Experimentally, Bi1 I1 Se1 (Pnma) has a formation enthalpy of -102.4 kJ/mol (powder, 298 K, EMF with an ionic-liquid electrolyte). Within vdW-DF3-opt2, Bi1 I1 Se1 (space group #62) is found to have a ΔEf of -0.42 eV atom⁻¹. B11 Li6 O22 Rb5 (space group #5) was studied in HSE06+D3, where its lattice parameter along the a axis equals 11.522 angstrom, its b-axis length equals 7.049 angstrom, its c lattice constant equals 13.581 angstrom and its crystallographic angle β equals 106.68 °. In experiments on ZrW2O8 (P213), the band gap is 4.0 eV (powder). α-ZrW2O8 (r2SCAN-optimized structure) was studied in TASK, where its calculated direct band gap equals 4.84 eV. Within HSE06+D3, Ba1 Co1 F4 (space group #36) is found to have a calculated band gap Eg of 5.13 eV. K3Ta2AsSe11 (space group Cc) was studied in optB86b-vdW, where its ΔEf equals -0.73 eV atom⁻¹. When GaN (P63mc) is measured, the bulk modulus is 193 GPa (hexagonal, isotropic Voigt average from measured single-crystal stiffnesses). Within revPBE, wurtzite GaN (space group P63mc) is found to have a B0 of 164 GPa. Within AM05, pyrite-type NiS2 (space group #205) is found to have a magnetic moment per atom of 0.00 μ_B/atom. Within LAK, zincblende CuF is found to have a mean atomic volume of 14.3 Å3/atom. xenotime TbPO4 was studied in DFT-r2SCAN, where its B0 equals 153 GPa. B19 TiPt (space group Pmma) was studied in vdW-DF3-opt2, where its magnetic moment per atom equals 0.00 μ_B/atom. Fe2 Ge1 O4 (space group #227) was studied in r²SCAN+U, where its ΔEf equals -1.72 eV atom⁻¹. Ba2 Cu4 O8 Y1 (space group #65) was studied in DFT-HSE06, where its ΔEf equals -1.72 eV atom⁻¹. As measured, ZnGeP2 (I-42d) has a formation enthalpy of -96.7 kJ/mol. Within SCAN, chalcopyrite ZnGeP2 (space group #122) is found to have a ΔEf of -0.26 eV atom⁻¹. Cd2 O7 Re2 (space group #227) was studied in r²SCAN+D3, where its local spin moment on Re equals 0.90 μ_B. Within r²SCANh, Al2W3O12 (space group Pbcn) is found to have a calculated band gap Eg of 5.96 eV. In the lab, TlBr (Pm-3m) shows a = 3.97 Å (CsCl type, 298 K). Within vdW-DF2, B2 TlBr is found to have a lattice parameter along the a axis of 4.153 angstrom. Experimentally, La2 S5 Zr1 (Pnma) has a volume of 21.71 Å³/atom (100 K, diffraction). La2 S5 Zr1 (space group #62) was studied in BLYP, where its mean atomic volume equals 23.7 Å3/atom. Measurements on TmFeO3 (Pnma) find a volume of 11.10 Å³/atom (diffraction). orthoferrite TmFeO3 was studied in BLYP, where its mean atomic volume equals 11.5 Å3/atom. In the lab, Ti5Si3 (P63/mcm) shows a formation enthalpy of -624 kJ/mol (mass spectrometry). Within BEEF-vdW, with its ensemble's spread, D88 Ti5Si3 is found to have a ΔEf of -0.76 eV atom⁻¹. Within BLYP, cubic perovskite LiBaF3 is found to have a mean atomic volume of 13.6 Å3/atom. rock-salt LaS (space group Fm-3m) was studied in r²SCAN+D4 (remark: without LO-TO splitting), where its maximum zone-center phonon frequency (no LO-TO splitting) equals 262 cm^-1. When GdPt2 (Fd-3m) is measured, the volume is 18.54 Å³/atom (diffraction). Within r²SCAN+rVV10, C15 GdPt2 is found to have a mean atomic volume of 18.6 Å3/atom. In the lab, ScFe2 (Fd-3m) shows a volume of 14.53 Å³/atom (diffraction). C14 ScFe2 (space group #194) was studied in revPBE, where its mean atomic volume equals 14.4 Å3/atom. When AlSb (F-43m) is measured, the volume is 28.86 Å³/atom (diffraction). Within vdW-DF2, cubic AlSb is found to have a mean atomic volume of 32.0 Å3/atom.